Crystal & Symmetry & lab value & Functional & Electron effective mass m* [m_e] \\
\hline
wurtzite ZnS & P6$_3$mc, #186 & electron mass = 0.28 m_e (experimental value quoted from Madelung's 1992 compilation) & WC & 0.17 \\